zinc-blende gallium nitride (110), d_slab = 6.4 Å by HSE06@PBE -> electron affinity (EA) 3.87 eV; vs experiment: GaN (P63mc): electron affinity 4.1 eV
ZrRuN2 (R-3m), (11-20) surface, 4.9 Å film by PBEsol -> surface energy γ 3.19 J m-2
trigonal ZnCd₂Te₃ (11-20) (P3m1), d_slab = 6.9 Å by PBE -> ⟨dNN⟩ 2.730 Å, distance between the top and bottom atomic planes of the slab 5.099 Å, minimum atomic pair distance r_min 2.614 Å
rhombohedral Nb₂LiNaO₆ (R3) by HSE06 -> theoretical E_gap 5.61 eV
cubic Zr₄CN₃ (Pm-3m) by PBE -> theoretical E_gap 0.00 eV
monoclinic VHfSe₄ (C2/m), two-dimensional crystal, layer number N = 1 by PBE -> magnetic moment 0.19 μ_B/atom
orthorhombic Ti₉Se₂ (Pbam) by PBEsol -> cell length a 6.718 Å, lattice constant b 15.33 Å, c 3.422 Å, D_calc 5.550 g/cc, ⟨dNN⟩ 2.620 Å, minimum atomic pair distance r_min 2.583 Å; vs experiment: a = 6.917, b = 15.505 Å (on the paper's own axes)
monoclinic Ti₂SiGe (P2/m), neutral Si-on-Ti antisite defect, +1.5% biaxial strain in the (001) plane of the ordered structure, 24-atom supercell by PBEsol -> mean radial shift ⟨Δr⟩ of the defect's first neighbours (negative if inward) 0.014 Å, maximum displacement of a host atom from its unrelaxed position 0.338 Å
TaN (P-62m), (10-10) surface, 7.5 Å film by PBEsol -> surface energy γ 3.01 J m-2
alpha-scandium (10-10), d_slab = 17.2 Å by LDA (remark: doubtful: it includes the strain energy of another functional's geometry) -> surface energy γ 1.34 J m-2
IrO2 (P42/mnm), (100) surface, 4.5 Å film by PBE (remark: doubtful: it includes the strain energy of another functional's geometry) -> surface energy γ 1.85 J m-2
TiBe3 (Immm) by PBE -> cell volume per atom 10.6 Å^3/atom
tetragonal dicobalt boride (Co₂B) (I4/mcm), (101)-oriented surface, d_slab = 8.1 Å by PBE -> ⟨dNN⟩ 2.068 Å, distance between the top and bottom atomic planes of the slab 6.836 Å, minimum atomic pair distance r_min 2.017 Å
tausonite (strontium titanate), vanadium substitutional on Ti, doped with 25% vanadium by revPBE -> theoretical max. energy gap near EF 1.279 eV, theoretical energy separation between the highest filled and lowest empty states 0.000 eV; vs experiment: undoped SrTiO3 (cubic perovskite, Pm-3m): band gap 3.2 eV
TiSnO4 (I-4m2), (100) surface, 7.7 Å film by PBEsol -> surface energy γ 0.74 J m-2
trigonal VZrN₂ (P-3m1), Ta substitutional on Zr, -4.5% biaxial strain in the (0001) plane (indexed on the ordered cell), 1 in 9 by r²SCAN -> near-Fermi-level density of states (DOS, window half-width ≈ 0.4 eV) 0.501 states/eV per atom
cubic Au₃Y₃Sb₄ (I-43d), neutral Au-on-Sb antisite defect, 40-atom host supercell, chemical potentials taken from the elemental phases by PBEsol -> formation energy 1.29 eV
rock-salt sodium fluoride, S substitutional on F, 1 of 16 replaced by PBE -> theoretical max. energy gap near EF 4.208 eV, theoretical energy separation between the highest filled and lowest empty states 0.000 eV; vs experiment: undoped NaF (NaCl structure, Fm-3m): band gap 11.6 eV
tetragonal Zn₄SeTe₃ (P-4m2), neutral Zn vacancy (next to 4 Te), supercell size: 32 atoms by PBEsol -> mean radial shift ⟨Δr⟩ of the defect's first neighbours (negative if inward) -0.217 Å, maximum displacement of a host atom from its unrelaxed position 0.224 Å
orthorhombic bismuth trifluoride by PBE -> cell volume per atom 14.9 Å^3/atom; vs experiment: BiF3 (Fm-3m): volume 12.10 Å³/atom (295 K, diffraction)
CoFe (Imma), (001) surface, 4.0 Å film by PBEsol -> near-Fermi-level density of states (DOS, window half-width ≈ 0.2 eV) 0.803 states/eV per atom, spin polarization near EF -54.20 %, maximum atom-resolved spin moment 2.773 Bohr magnetons
trigonal AlInPAs (P3m1) by PBE -> cell length a 4.108 Å, c 6.804 Å, D_calc 4.137 g/cc, ⟨dNN⟩ 2.500 Å, average distance between Al and its 4 nearest neighbours 2.471 Å
cubic Ni₆PtFe (Fm-3m) by PBE -> near-Fermi-level density of states (DOS, window half-width ≈ 0.4 eV) 1.136 states/eV per atom, spin polarization near EF -56.77 %, maximum atom-resolved spin moment 2.938 Bohr magnetons
trigonal Al₃Cu (10-10) (P-3m1), d_slab = 7.3 Å by WC -> near-Fermi-level density of states (DOS, window half-width ≈ 0.2 eV) 0.318 states/eV per atom